formula	space group	system	functional	remark	result	expt.
Sc6RuSe2	P-62m, no. 189	under 6 GPa	AM05	-	calculated bandgap 0.00 eV	-
LaBiO4	C2/c, no. 15	ε_[010] = -0.5%, uniaxial	DFT (r2SCAN)	-	average volume per atom 14.8 Å^3/atom	-
UCuAs2	P4/nmm	+1.5% biaxial strain in the (001) plane	MACE-MPA-0 (machine-learned potential)	-	average volume per atom 19.0 Å^3/atom	-
MoTaS4	P-6m2, no. 187	ε_[0001] = -1.5%, uniaxial	GW (G₀W₀@PBEsol)	-	calculated bandgap 0.00 eV	-
Mg2PdAl	P6_3/mmc, no. 194	-	PET-OMat-S (machine-learned potential)	-	enthalpy of formation -0.50 eV atom⁻¹	-
C5H12Cl2N2Pd	P2_12_12_1, no. 19	under 3 GPa	rVV10	-	average volume per atom 8.7 Å^3/atom	C5H12Cl2N2Pd (P212121) at ambient pressure: volume 10.13 Å³/atom (150 K, diffraction)
4Hb-tantalum diselenide	P6_3/mmc, no. 194	+2.4% (10-10) biaxial strain, out-of-plane dimension fixed	r²SCAN+D3(BJ)	-	mean nearest-neighbor separation 2.594 Å; d_min(Se–first shell) 2.591 Å; d_max from Se to its first coordination shell 2.615 Å	-
A15 Cr3Pt	-	-	r²SCAN-L	-	average volume per atom 12.5 Å^3/atom	volume 13.08 Å³/atom (diffraction)
AsSeCl	P2_1/m, no. 11	-	HSE06+BSE	-	median optical excitation energy 3.766 eV	-
NbCu2	Immm	-	WC	-	near-Fermi-level density of states (DOS, window half-width ≈ 0.2 eV) 0.492 states/eV per atom; mean carrier speed at the Fermi energy 4.034 10⁵ m/s	-
Pt2CoAl3	P4/mmm, no. 123	-	MACE-MPA-0 (machine-learned potential)	without LO-TO splitting	highest optical phonon frequency at Γ 319 cm-1	-
CoIr2Zn	P4mm, no. 99	-	PBEsol+DMFT	-	maximum dynamically screened moment of a d shell in the paramagnetic state 0.468 Bohr magnetons; maximum instantaneous local moment of a d shell 1.496 Bohr magnetons; quasiparticle mass enhancement 1.435	-
MgLa2TiO6	R-3, no. 148	-	DFT (PBEsol)	-	average volume per atom 12.0 Å^3/atom	MgLa2TiO6 (P21/c): volume 12.10 Å³/atom (diffraction)
ordered Mg0.5Zn0.5S	P-4m2, no. 115	+1.5% (001) biaxial strain, out-of-plane dimension fixed	vdW-DF3-opt2	-	lowest ω_opt(Γ) (< 0 if imaginary) 105.8 cm-1	-
YSc2AlN4	C2/m, no. 12	-	DFT (PBEsol)	doubtful: the gap is so narrow that the bands may be inverted	mh* (harmonic average over directions) 0.399 m0	-
YOBr	P4/nmm	-	rev-vdW-DF2	-	mh* (harmonic average over directions) 0.977 m0	-
ZnHgSe2	P21/m	-	rev-vdW-DF2	-	first-shell ⟨d⟩ at the Se site 2.576 Å	-
Cd3MnTe4	R3m	spins ferromagnetic	DFT-LDA	-	largest local spin magnetic moment μ_spin 4.488 Bohr magnetons	-
LaAu7O12	Im-3	on the lattice of LaCu7O12	hybrid DFT (HSE06)	-	near-Fermi-level density of states (DOS, window half-width ≈ 0.4 eV) 0.154 states/eV per atom	-
Pd9AuSn2	P4/mmm	-	PBEsol+DMFT	-	maximum dynamically screened moment of a d shell in the paramagnetic state 0.042 Bohr magnetons; maximum instantaneous local moment of a d shell 0.678 Bohr magnetons; quasiparticle mass enhancement 1.048	-
rutile vanadium dioxide	P4_2/mnm, no. 136	+3.38% shear deformation between [110] and [001]	AM05	-	magnetic moment per atom 0.33 μB per atom	-
In3AlAs2Sb2	P-4m2	+1.2% uniaxial strain along [100]	DFT (PBEsol)	-	average volume per atom 29.7 Å^3/atom	-
Al2O6BrCl	R3m	on the lattice of Tl2O6BrCl	DFT (r2SCAN)	-	calculated smallest direct gap 2.378 eV	-
D03 Fe3Ge	-	+2% (110) biaxial strain, out-of-plane dimension fixed	DFT (PBEsol)	-	magnetic moment per atom 1.35 μB per atom	unstrained Fe3Ge (Fm-3m): saturation moment per atom 1.323 μB (saturation magnetisation)
Ge2SnS2Te	P3m1, no. 156	-	DFT (r2SCAN)	-	calculated smallest direct gap 0.615 eV	-
Co3Ni2Cu	P3m1, no. 156	-	PET-OMat-S (machine-learned potential)	-	enthalpy of formation 0.03 eV atom⁻¹	-
L10 iron platinum	-	-	TPSS	-	magnetic moment per atom 1.68 μB per atom	net moment 1.7 μB/atom
Zr2InN	R3m, no. 160	-	DFT (r2SCAN)	-	average volume per atom 17.5 Å^3/atom	-
Sn3ZnS4	R-3m, no. 166	-	DFT (PBEsol)	-	average volume per atom 21.6 Å^3/atom	-
Mn4AgC2As	P-6m2	-	DFT (PBEsol)	-	magnetic moment per atom 1.00 μB per atom	-
Ba3GeO	Pm-3m	-	DFT-LDA	-	speed of sound (longitudinal, polycrystalline) 3.849 km s⁻¹; polycrystalline transverse sound velocity 2.238 km s⁻¹; Debye temperature derived from elastic moduli 240.5 K	-
Li4Sr4Bi3Sb	I4mm, no. 107	-	DFT (r2SCAN)	doubtful	electron band mass 0.53 m0	-